Calculated properties

A bismuth-on-tungsten substitution (site 2 of 2) in orthorhombic TaNbW2S8 (Pmm2) (substitution level 1/4) was studied in PBE+D3(BJ), where its cell parameter a equals 3.326 Å, its b lattice parameter equals 11.98 Å, its cell length c equals 5.730 Å, its average distance from the dopant site to its 6 nearest neighbors equals 2.664 Å and its ΔV/V (per-atom volumes) equals 5.390 %.

A selenium-on-arsenic substitution in orthorhombic Al2In2PAs2Sb (Pmm2) (12.5% Se doping) was studied in PBE, where its cell parameter a equals 4.265 Å, its b lattice parameter equals 8.518 Å, its cell length c equals 6.042 Å, its average distance from the dopant site to its 4 nearest neighbors equals 2.697 Å and its ΔV/V (per-atom volumes) equals 1.228 %.

InGaAl2O6 (R3) was studied in PBEsol, where its cell parameter a equals 5.113 Å and its cell length c equals 13.68 Å.

Within r2SCAN+D3(BJ), trigonal ordered Ga0.5Al0.5Te (P3m1) is found to have a cell parameter a of 4.072 Å, a cell length c of 34.31 Å, a mass density of 4.744 g/cm3, an average nearest-neighbor distance ⟨dNN⟩ of 2.570 Å and an average spacing between neighboring layers of 8.577 Å.

Within r2SCAN, cubic RuCuAl (F-43m) is found to have a cell parameter a of 5.629 Å, a mass density of 7.135 g/cm3, an average nearest-neighbor distance ⟨dNN⟩ of 2.437 Å and a minimum interatomic distance of 2.437 Å.

A cadmium-on-aluminum substitution (site 1 of 2) in C14 ZrAl2 (P63/mmc) (substitution level 1/24) was studied in r2SCAN, where its cell parameter a equals 5.289 Å, its cell length c equals 8.760 Å, its average distance from the dopant site to its 6 nearest neighbors equals 2.681 Å and its ΔV/V (per-atom volumes) equals 0.751 %.

An atomically thin sheet of InBr was studied in PBEsol, where its cell parameter a equals 4.479 Å, its average nearest-neighbor distance ⟨dNN⟩ equals 2.960 Å, its thickness between the outermost atoms equals 3.493 Å and its mean nearest-neighbour (NN) distance of bromine for a coordination number of 5 equals 3.162 Å.

rhombohedral ordered MnS0.5Se0.5 (R-3m) was studied in PBEsol, where its cell parameter a equals 3.658 Å and its cell length c equals 17.69 Å.

SnMo3S8 (P-6m2) was studied in PBE+D3(BJ), where its cell parameter a equals 3.258 Å and its cell length c equals 23.94 Å.

Within r2SCAN, a sulfur-on-carbon substitution (site 2 of 2) in rhombohedral Hf4C3N (R-3m) (substitution level 1/12) is found to have a cell parameter a of 3.282 Å, a cell length c of 32.14 Å, an average distance from the dopant site to its 6 nearest neighbors of 2.451 Å and a ΔV/V (per-atom volumes) of 2.120 %.

orthorhombic Au2SO4 (Fddd) was studied in r2SCAN+D3(BJ), where its cell parameter a equals 4.960 Å, its b lattice parameter equals 11.44 Å, its cell length c equals 15.85 Å, its mass density equals 7.238 g/cm3, its average nearest-neighbor distance ⟨dNN⟩ equals 1.653 Å and its average spacing between neighboring layers equals 3.962 Å.

When CaF2 (Fm-3m) is measured, a = 5.464 Å (cubic) and the density is 3.2 g/cm³ (fluorite, specific gravity). cubic CaF2 (Fm-3m) was studied in PBEsol, where its cell parameter a equals 5.427 Å, its mass density equals 3.245 g/cm3, its average nearest-neighbor distance ⟨dNN⟩ equals 2.350 Å and its mean nearest-neighbour (NN) distance of fluorine for a coordination number of 4 equals 2.350 Å.

Ge substituting for Ga in a sheet of GaSe (1 in 18) was studied in PBE, where its cell parameter a equals 3.842 Å, its thickness between the outermost atoms equals 4.868 Å, its average distance from the dopant site to its 4 nearest neighbors equals 2.569 Å and its relative change in area per atom equals 0.983 %.

An arsenic-on-selenium substitution (site 2 of 2) in orthorhombic TlGaTeSe (Ama2) (substitution level 1/8) was studied in r2SCAN, where its cell parameter a equals 6.683 Å, its b lattice parameter equals 11.74 Å, its cell length c equals 11.81 Å, its average distance from the dopant site to its 2 nearest neighbors equals 2.468 Å and its ΔV/V (per-atom volumes) equals -1.365 %.

orthorhombic ordered Ga0.5Al0.5N (Pmn21) was studied in PBEsol, where its cell parameter a equals 3.148 Å, its b lattice parameter equals 5.451 Å and its cell length c equals 5.096 Å.

rhombohedral In3Ga2P2As3 (R3m) was studied in r2SCAN, where its cell parameter a equals 4.134 Å, its cell length c equals 50.90 Å, its mass density equals 5.095 g/cm3, its average nearest-neighbor distance ⟨dNN⟩ equals 2.497 Å and its minimum interatomic distance equals 2.444 Å.

Experiment gives LiBeAs (P4/nmm) a = 3.749, c = 6.219 Å (diffraction) and a density of 3.41 g/cm³ (ZrSiS type, single crystal). Within PBE, tetragonal LiBeAs (P4/nmm) is found to have a cell parameter a of 3.748 Å, a cell length c of 6.199 Å, a mass density of 3.466 g/cm3, an average nearest-neighbor distance ⟨dNN⟩ of 2.444 Å and a minimum interatomic distance of 2.334 Å.

monoclinic WMoS2Se2 (Cm) was studied in PBE+D3(BJ), where its cell parameter a equals 12.52 Å, its b lattice parameter equals 3.219 Å, its cell length c equals 5.559 Å, its mass density equals 7.504 g/cm3, its average nearest-neighbor distance ⟨dNN⟩ equals 2.441 Å and its angle between the a and c axes of the conventional cell equals 97.38 °.

Within PBEsol, rhombohedral FePd (R-3m) is found to have a cell parameter a of 2.680 Å, a cell length c of 12.86 Å, a mass density of 10.11 g/cm3, an average nearest-neighbor distance ⟨dNN⟩ of 2.643 Å and a minimum interatomic distance of 2.643 Å.

orthorhombic ordered In0.8Ga0.2P (Imm2) was studied in PBEsol, where its cell parameter a equals 4.091 Å, its b lattice parameter equals 20.48 Å, its cell length c equals 5.790 Å, its mass density equals 4.682 g/cm3, its average nearest-neighbor distance ⟨dNN⟩ equals 2.470 Å and its minimum interatomic distance equals 2.363 Å.

When InPS4 (I-4) is measured, a = 5.6, c = 9.02 Å (structure determination). tetragonal InPS4 (I-4) was studied in PBEsol, where its cell parameter a equals 5.649 Å and its cell length c equals 8.962 Å.

Within PBE, a copper-on-nickel substitution in cubic MoNiSi (F-43m) (substitution level 1/8) is found to have a cell parameter a of 5.614 Å, an average distance from the dopant site to its 8 nearest neighbors of 2.462 Å and a ΔV/V (per-atom volumes) of 0.512 %.

In the lab, B6O (R-3m) shows a = 5.37, c = 12.31 Å (rhombohedral, hexagonal axes). rhombohedral B6O (R-3m) was studied in r2SCAN, where its cell parameter a equals 5.377 Å and its cell length c equals 12.28 Å.

A zinc-on-gallium substitution in tetragonal CaGaN (P4/nmm) (25% Zn doping) was studied in PBE, where its cell parameter a equals 3.570 Å, its cell length c equals 7.665 Å, its mean shortest interatomic distance from the doping site equals 1.897 Å and its ΔV/V (per-atom volumes) equals -0.209 %.

orthorhombic TiPdSi2 (Pmc21) was studied in PBEsol, where its cell parameter a equals 3.726 Å, its b lattice parameter equals 4.757 Å, its cell length c equals 6.532 Å, its mass density equals 6.036 g/cm3, its average nearest-neighbor distance ⟨dNN⟩ equals 2.440 Å and its minimum interatomic distance equals 2.434 Å.

Within PBE, monoclinic ordered Ge0.4Si0.6 (Cm) is found to have a cell parameter a of 13.09 Å, a b lattice parameter of 3.955 Å and a cell length c of 9.661 Å.

Within r2SCAN, rhombohedral In5NP2As2 (R3m) is found to have a cell parameter a of 4.111 Å and a cell length c of 50.56 Å.

Within PBEsol, In substituting for Pb in PbTi3O8 (Cmmm) (1 in 4) is found to have a cell parameter a of 6.610 Å, a b lattice parameter of 6.632 Å, a cell length c of 6.115 Å, an average distance from the dopant site to its 6 nearest neighbors of 2.143 Å and a ΔV/V (per-atom volumes) of -0.400 %.

A bromine-on-sulfur substitution (next to 2 Pt and 1 Sn) in monoclinic Sn2PtS2Se4 (Cm) (substitution level 1/6) was studied in PBE+D3(BJ), where its cell parameter a equals 13.07 Å, its b lattice parameter equals 3.786 Å, its cell length c equals 8.519 Å, its average distance from the dopant site to its 3 nearest neighbors equals 2.760 Å and its ΔV/V (per-atom volumes) equals 0.688 %.

When ScAlO3 (perovskite, Pnma) is measured, the density is 4.28 g/cm³. monoclinic ScAlO3 (Cm) was studied in PBE, where its cell parameter a equals 11.86 Å, its b lattice parameter equals 3.058 Å, its cell length c equals 6.372 Å, its mass density equals 3.604 g/cm3, its average nearest-neighbor distance ⟨dNN⟩ equals 1.903 Å and its angle between the a and c axes of the conventional cell equals 107.0 °.

Within r2SCAN, a cadmium-on-magnesium substitution (next to 2 Cu and 10 Mg) in orthorhombic Mg6CuSb (Amm2) (16.7% Cd doping) is found to have a cell parameter a of 4.870 Å, a b lattice parameter of 6.194 Å, a cell length c of 10.99 Å, an average distance from the dopant site to its 12 nearest neighbors of 3.098 Å and a ΔV/V (per-atom volumes) of -2.592 %.

orthorhombic PtNiGeSi (Pmc21) was studied in PBE, where its cell parameter a equals 3.549 Å, its b lattice parameter equals 5.998 Å, its cell length c equals 5.483 Å, its mass density equals 10.09 g/cm3, its average nearest-neighbor distance ⟨dNN⟩ equals 2.366 Å and its minimum interatomic distance equals 2.353 Å.